DFT results

Q: What does PBEsol give for V$_{4}$NbZr (space group F$\bar{4}$3m, no. 216)?
A: The density of states within about 0.2 eV of the Fermi level is 1.720 states/eV per atom.

Task: estimate the AM05 result for Zr$_{3}$Sb (space group Pmmn, no. 59).
Answer: density of states within about 0.2 eV of the Fermi level 0.988 states/eV per atom

Q: What does r2SCANh give for MgZnSn2As4 (space group I-4) (on the lattice of MgCdSn2As4)?
A: The calculated band gap is 0.71 eV.

Q: What does r2SCAN+SOC give for AuLa$_{2}$Si (space group Pmmm, no. 47)?
A: The density of states within about 0.2 eV of the Fermi level is 0.620 states/eV per atom and the mean Fermi velocity is 3.849 10⁵ m/s.

Task: estimate the r²SCAN result for chalcopyrite CuGaTe2 (space group I-42d).
Answer: calculated band gap 0.72 eV
In the lab, CuGaTe2 (I-42d) shows a band gap of 1.23 eV (chalcopyrite).

Task: estimate the LDA result for Sc$_{2}$S (space group P4/nmm, no. 129).
Answer: formation energy -1.40 eV per atom

Q: What does SG4 give for AlGa$_{2}$AsTe$_{3}$ (space group Cm, no. 8)?
A: The formation energy is -0.26 eV per atom.

Task: estimate the r²SCAN result for Cu2Al2SeSTe2 (space group C2).
Answer: hole mass (harmonic mean over directions) 0.400 m_e

Q: What does rMS-RPBEl give for AlPt (space group Pnma, no. 62)?
A: The density of states within about 0.4 eV of the Fermi level is 0.302 states/eV per atom.

Task: estimate the optB88-vdW result for IrLiK$_{2}$Cl$_{6}$ (space group I4/m, no. 87).
Answer: hole mass (harmonic mean over directions) 3.364 m_e

Task: estimate the r2SCAN+SOC result for η-AuSn4 (space group Ccce).
Answer: volume 25.4 Å³ per atom
As measured, AuSn4 (Aea2) has a volume of 24.84 Å³/atom (diffraction).

Task: estimate the vdW-DF3-opt2 result for MoTiS$_{2}$Se$_{2}$ (space group P$\bar{6}$m2, no. 187).
Answer: volume 19.5 Å³ per atom